First-principles data

When 9R-barium ruthenate is calculated with r2SCAN+D3, the formation energy is -2.07 eV per atom.
Measurements on GdRh (Pm-3m) find a formation enthalpy of -144.8 kJ/mol (powder, direct synthesis calorimetry). We ran HSE06+D3 on CsCl-type GdRh and found that its formation energy is -0.95 eV per atom.
When HoIr₂ in Fd3̄m is calculated with DFT-PBE, the formation energy is -0.82 eV per atom.
We ran revTPSS on matlockite-type lead fluorobromide and found that its formation energy is -1.65 eV per atom.
In the lab, CoP3 (Im-3) shows a formation enthalpy of -204.7 kJ/mol (298 K, relative to white phosphorus). We ran AM05 on cobalt triphosphide skutterudite and found that its formation energy is -0.62 eV per atom.
We ran vdW-DF3-opt2 on Cs3As in P63cm and found that its formation energy is -0.37 eV per atom.
We ran DFT-r2SCAN on cesium silver bismuth bromide double perovskite and found that its formation energy is -1.31 eV per atom.
As measured, NH4Cl (sal ammoniac, Pm-3m) has a formation enthalpy of -75.15 kcal/mol. We ran PBE0 on NH4Cl in P-43m and found that its formation energy is -0.64 eV per atom.
When LuCo3B2 in P6/mmm is calculated with DFT (LDA), the formation energy is -0.64 eV per atom.
When RuIn₃ in P4₂/mnm is calculated with DFT-HSE06, the formation energy is -0.31 eV per atom.
We ran vdW-DF2 on La₅Ge₃ in P6₃/mcm and found that its formation energy is -0.67 eV per atom.
In the lab, HfCo2 (Fd-3m) shows a formation enthalpy of -118.2 kJ/mol, or -0.4084 eV/atom (298 K, direct synthesis calorimetry). We ran r2SCAN+D4 on C15 HfCo2 in Fd-3m and found that its formation energy is -0.27 eV per atom.
We ran LAK on Rb4Ge(P2S6)2 in C2/c and found that its formation energy is -0.82 eV per atom.
In the lab, YCl3 (C2/m) shows a formation enthalpy of -1025 kJ/mol (monoclinic). When yttrium chloride in C2/m is calculated with PBE+D3, the formation energy is -2.44 eV per atom.
In the lab, Ni3S2 (R32) shows a formation enthalpy of -210 kJ/mol. We ran MACE-MPA-0 (a learned potential that was trained on PBE), at its own relaxed structure and not DFT's on heazlewoodite (nickel subsulfide) and found that its formation energy is -0.35 eV per atom.
When Heusler Pd₂ZrAl is calculated with MS2, the formation energy is -0.82 eV per atom.
We ran DFT-PBEsol on Tm₂CdS₄ thiospinel and found that its formation energy is -1.70 eV per atom.
We ran BEEF-vdW on marcasite chromium diantimonide and found that its formation energy is 0.05 eV per atom.
When Ag₂Nb(S₂)(P₂S₆) in Pnma is calculated with vdW-DF2, the formation energy is -0.42 eV per atom.
Measurements on CdSiO3 (P21/c) find a formation enthalpy of -1189 kJ/mol (monoclinic, 298 K). When CdSiO3 in P21/c is calculated with BEEF-vdW, with its ensemble's spread, the formation energy is -2.15 eV per atom.
Measurements on PbTiO3 (P4mm) find a formation enthalpy of -1191 kJ/mol (single crystal, 298 K, Knudsen effusion mass spectrometry with DSC heat capacities). We ran r2SCAN+D3 on macedonite (lead titanate) and found that its formation energy is -2.57 eV per atom.
In the lab, Na2O (Fm-3m) shows a formation enthalpy of -99.4 kcal/mol (anti-fluorite, 298 K). We ran optB88-vdW on antifluorite sodium oxide and found that its formation energy is -1.43 eV per atom.
We ran r2SCAN+U on infinite-layer LaNiO₂ and found that its formation energy is -2.44 eV per atom.
When potassium hexafluoroyttrate in P2₁/c is calculated with revPBE, the formation energy is -3.25 eV per atom.